Simulation summary

Ga2SiS (I-42d), Ge substituting for Ga, 1 in 20 by HISS => calculated occupied-unoccupied gap 0.909 eV, cell spin magnetic moment 1 μ_B, largest on-site spin moment 0.230 μ_B
Mg₅Al₉ (R3̄m, No. 166) by DFT-LDA => DOS within ~0.4 eV of EF 0.404 states/eV per atom
CoTi₂Se₄ (C2/m, No. 12), (110)-oriented surface, d_slab = 10.0 Å by DFT (PBEsol) => γ_surf 0.81 J/m2
In₇AlSb₈ (Amm2, No. 38), neutral vacancy on the Sb sublattice (V_Sb) (site 4 of 4), 32-atom host supercell by r²SCAN+rVV10 => calculated occupied-unoccupied gap 0.000 eV
ScFeAl₂ (P4/mmm, No. 123), (110)-oriented surface, d_slab = 6.2 Å by HSE06 hybrid DFT => DOS within ~0.2 eV of EF 0.410 states/eV per atom, largest on-site spin moment 2.892 μ_B
YScTe₄ (C2/c, No. 15) by PET-MAD-S 1.6 (machine-learned potential) => E_f -1.29 eV atom⁻¹
indium orthoniobate (C2/c, No. 15) by HSE06 hybrid DFT => atomic volume 11.7 Å³ per atom [measured: InNbO4 (P2/c): volume = 11.96 Å³/atom (diffraction)]
Ge₉C (R3m, No. 160), (112̄0)-oriented surface, d_slab = 3.9 Å by r2SCAN meta-GGA => γ_surf 0.68 J/m2
Ag₂TeI₆ (P3̄1m, No. 162), sheet, 2-layer by rVV10 => calculated energy band gap 1.06 eV
Ni₄AgIn (F4̄3m, No. 216), Au on the Ag site (Au_Ag), on 1 of 4 sublattice sites by vdW-DF-cx (remark: not the ground state; doubtful) => DOS within ~0.4 eV of EF 1.058 states/eV per atom
K₂HSBr (P2₁/m, No. 11), (010)-oriented surface, d_slab = 12.0 Å by HSE06 hybrid DFT => γ_surf 0.21 J/m2
Co₂CuSn₄ (R3̄m, No. 166), (101̄1)-oriented surface, d_slab = 3.5 Å by PBEsol+DMFT => calculated energy band gap 0.00 eV
Pd₄Cu₅ (Immm, No. 71), (001)-oriented surface, d_slab = 10.6 Å by r²SCAN+SOC => DOS within ~0.2 eV of EF 0.522 states/eV per atom
Au7CuAl2 (I4/mmm), (100) surface, 4.1 Å film by r2SCAN meta-GGA (remark: doubtful) => electron work function 4.77 eV
Al₂Cu (P2₁/m, No. 11), (010)-oriented surface, d_slab = 7.0 Å by BEEF-vdW (remark: doubtful: it includes the strain energy of another functional's geometry) => γ_surf 1.07 J/m2
ThAsS (P4/nmm, No. 129), (100)-oriented surface, d_slab = 9.9 Å by DFT (PBEsol) => DOS within ~0.2 eV of EF 0.566 states/eV per atom